Simulation summary

r2SCAN gives NiIrTiSc [F-43m] a DOS near E<sub>F</sub> (about ±0.4 eV) of 0.832 states/eV per atom.
TM gives a neutral native O interstitial in NbSc<sub>6</sub>O<sub>12</sub> [R-3] (periodic cell with 38 atoms) a DOS near E<sub>F</sub> (about ±0.4 eV) of 0.433 states/eV per atom.
r²SCAN+D3(BJ)-ATM gives RhIr<sub>2</sub>W [Amm2] a DOS near E<sub>F</sub> (about ±0.4 eV) of 0.591 states/eV per atom.
LDA predicts that Mn<sub>3</sub>Ge [Pm-3n] has a DOS near E<sub>F</sub> (about ±0.4 eV) of 1.528 states/eV per atom, a spin polarization near E<sub>F</sub> of 19.79 % and a largest single-site spin moment (m<sub>max</sub>) of 0.489 Bohr magnetons. When Mn3Ge (P63/mmc) is measured, the ordered moment is 2.5 μB (for Mn, roughly, at 100 K, by neutron diffraction, on a powder).
HSE06 gives a neutral In-on-Cu antisite (site 4 of 4) in AgCu3In [P-1] (30-atom cell) a DOS near E<sub>F</sub> (about ±0.4 eV) of 0.242 states/eV per atom.
HSE06 gives neutral H in an interstitial position in OsCoAcO<sub>6</sub> [P312] (periodic cell with 27 atoms) a DOS near E<sub>F</sub> (about ±0.4 eV) of 0.069 states/eV per atom, a spin polarization near E<sub>F</sub> of 98.32 %, a total spin magnetic moment of the cell of 7 Bohr magnetons and a largest single-site spin moment (m<sub>max</sub>) of 1.628 Bohr magnetons.
PBEsol predicts that Fe substituting for Co (site 8 of 8) in Ir3Rh5Co8 [P3m1] (4.17% Fe) has a DOS near E<sub>F</sub> (about ±0.4 eV) of 1.183 states/eV per atom, a spin polarization near E<sub>F</sub> of -19.88 %, a total spin magnetic moment of the cell of 45.22 Bohr magnetons and a largest single-site spin moment (m<sub>max</sub>) of 2.772 Bohr magnetons.
HSE06 predicts that a neutral Se-on-Cd antisite (site 1 of 2) in SnCd<sub>3</sub>Se<sub>4</sub> [P4/mmm] (periodic cell with 32 atoms) has a DOS near E<sub>F</sub> (about ±0.4 eV) of 0.061 states/eV per atom.
optB88-vdW predicts that Ni<sub>3</sub>PtSi<sub>5</sub> [P3m1] has a DOS near E<sub>F</sub> (about ±0.4 eV) of 0.297 states/eV per atom.
r2SCAN predicts that a Bi-for-Se substitution (next to 1 Ta and 2 W) in WNbTa<sub>2</sub>Se<sub>8</sub> [Pmm2] (1 in every 16 substituted) has a DOS near E<sub>F</sub> (about ±0.4 eV) of 0.540 states/eV per atom.
HSE06 gives a neutral Se monovacancy (6-fold site) in Sn<sub>3</sub>Se<sub>4</sub> [R-3m] (periodic cell with 28 atoms) a DOS near E<sub>F</sub> (about ±0.4 eV) of 0.363 states/eV per atom.
r2SCAN predicts that a Br-for-Se substitution (6-fold site) in Nb<sub>3</sub>Se<sub>4</sub> [P6<sub>3</sub>/m] (1 in every 24 substituted) has a DOS near E<sub>F</sub> (about ±0.4 eV) of 0.391 states/eV per atom.
HISS gives a neutral Bi monovacancy (site 1 of 2) in Bi<sub>4</sub>InTe<sub>7</sub> [P-3m1] (periodic cell with 36 atoms) (remark: doubtful: the average over energy may be far from the value at the Fermi level itself, and can even change the other way) a DOS near E<sub>F</sub> (about ±0.4 eV) of 0.096 states/eV per atom.
optPBE-vdW gives Zn<sub>3</sub>Sr<sub>3</sub>SiGe<sub>2</sub> [R32] a DOS near E<sub>F</sub> (about ±0.4 eV) of 0.362 states/eV per atom and a SrZnSi–SrZnGe mixing energy (P-6m2 endmembers as reference) of -0.090 meV per atom.
r2SCAN predicts that a neutral vanadium-on-Nb antisite (site 3 of 3) in V<sub>2</sub>Nb<sub>3</sub>C<sub>2</sub>N<sub>3</sub> [P3m1] (periodic cell with 40 atoms) has a DOS near E<sub>F</sub> (about ±0.4 eV) of 0.525 states/eV per atom.
PBEsol gives a neutral V vacancy (next to 4 Al, 2 Co and 8 V) in V2CoAl [I4/mmm] (32-atom cell) a DOS near E<sub>F</sub> (about ±0.4 eV) of 0.954 states/eV per atom, a spin polarization near E<sub>F</sub> of 2.58 %, a total spin magnetic moment of the cell of 3.24 Bohr magnetons and a largest single-site spin moment (m<sub>max</sub>) of 0.444 Bohr magnetons.
PBEsol predicts that a Pt-for-Cu substitution in Al<sub>4</sub>CuRh<sub>3</sub>La<sub>2</sub> [P-4m2] (1 in every 4 substituted) has a DOS near E<sub>F</sub> (about ±0.4 eV) of 0.721 states/eV per atom.
r²SCAN+rVV10 gives a Co-for-Ir substitution in IrZr<sub>3</sub> [C2] (1 in every 8 substituted) a DOS near E<sub>F</sub> (about ±0.4 eV) of 1.096 states/eV per atom.
LDA gives L12 Ni<sub>3</sub>Pt [Pm-3m] a DOS near E<sub>F</sub> (about ±0.4 eV) of 1.668 states/eV per atom, a spin polarization near E<sub>F</sub> of -40.94 % and a largest single-site spin moment (m<sub>max</sub>) of 0.607 Bohr magnetons.
PBEsol gives a Sb-for-Ge substitution in Ge<sub>2</sub>SnTe<sub>4</sub> [P-1] (1 in every 10 substituted) a DOS near E<sub>F</sub> (about ±0.4 eV) of 0.400 states/eV per atom.
HSE06 predicts that a Pt-for-Ta substitution in TaS<sub>2</sub> [R-3m] (1 in every 8 substituted) has a DOS near E<sub>F</sub> (about ±0.4 eV) of 0.387 states/eV per atom.
HISS gives Pd5Zn [C2/m] a DOS near E<sub>F</sub> (about ±0.4 eV) of 0.714 states/eV per atom.
LDA gives Ni<sub>6</sub>Sb [P4/mmm] a DOS near E<sub>F</sub> (about ±0.4 eV) of 1.477 states/eV per atom, a spin polarization near E<sub>F</sub> of -22.91 % and a largest single-site spin moment (m<sub>max</sub>) of 0.456 Bohr magnetons.
r2SCAN predicts that Pt<sub>3</sub>PdSi<sub>8</sub> [C2/m] (remark: doubtful: the k-mesh, or the interpolation on it, may be too coarse) has a DOS near E<sub>F</sub> (about ±0.4 eV) of 0.308 states/eV per atom.